First-principles data

Q: What does PET-OMat-S (machine-learned potential) give for Cd₆SeTe₅ in Cm?
A: The K0 is 36 GPa.

Q: What does DFT (r2SCAN) give for Ge6SiO8 in F-43m (on the lattice of Sn6SiO8)?
A: The lowest zone-center optical phonon frequency (negative if imaginary) is -164.8 1/cm.

Q: What does vdW-DF2 give for AlBBaO₆Sn in R3 (remark: doubtful: the cell and its end members may not have kept one structure)?
A: The mixing enthalpy with respect to R3̄ BaB₂SnO₆ and R3̄ BaAl₂SnO₆ is 99.47 meV/atom.

Q: What does PET-OMat-S (machine-learned potential) give for B₄Co₅IrSc₂ in Cmmm?
A: The mean atomic volume is 10.8 Å^3/atom.

Task: estimate the r²SCAN-L result for V4InC2As in P-6m2.
Answer: near-Fermi-level density of states (DOS, window half-width ≈ 0.2 eV) 0.672 states/eV per atom

Q: What does GAM give for Ba₄BrClP₂ in P2/m?
A: The mean atomic volume is 37.8 Å^3/atom.

Q: What does HSEsol give for AsO₂SZr₄ in P6̄m2?
A: The near-Fermi-level density of states (DOS, window half-width ≈ 0.2 eV) is 0.546 states/eV per atom.

As measured, unstrained GaS (P63/mmc) has a volume of 21.57 Å³/atom (diffraction).
Task: estimate the r²SCAN+D3(BJ) result for beta-gallium(II) sulfide in P6₃/mmc (+3% [112̄0] uniaxial strain).
Answer: mean atomic volume 21.8 Å^3/atom

Q: What does SevenNet-l3i5 (machine-learned potential) give for CuAl3As2Te2 in P-4m2 (on the lattice of CuGa3As2Te2)?
A: The lowest zone-center optical phonon frequency (negative if imaginary) is 52.68 1/cm.

Q: What does hybrid DFT (HSE06) give for TlFeS2 in C2/m (remark: not the ground state; doubtful: it relaxed to a cell whose proportions differ from the given one's by over 8%)?
A: The calculated E_gap is 0.00 eV.

Task: estimate the DFT-PBEsol result for Co₄Rh in I4/m (-1% isotropic strain within the (001) plane).
Answer: calculated E_gap 0.00 eV

Task: estimate the MS-PBEl result for Nb₂Zn in I4/mmm.
Answer: calculated E_gap 0.00 eV

Q: What does DFT (LDA) give for CoHf₂ in I4/mcm?
A: The lowest zone-center optical phonon frequency (negative if imaginary) is 69.00 1/cm.

Q: What does DFT (r2SCAN) give for RbAlBr5Cl in P1?
A: The average high-frequency dielectric constant is 2.733 and the orientationally averaged refractive index in the long-wavelength limit is 1.653.

Task: estimate the SevenNet-0 (machine-learned potential) result for Ta2WO8 in Cm (+1.5% biaxial strain in the (001) plane).
Answer: mean atomic volume 14.6 Å^3/atom

Task: estimate the hybrid DFT (HSE06) result for HfZr2CN2 in I4mm (remark: doubtful: it includes the strain energy of another functional's geometry).
Answer: heat of formation -1.61 eV per atom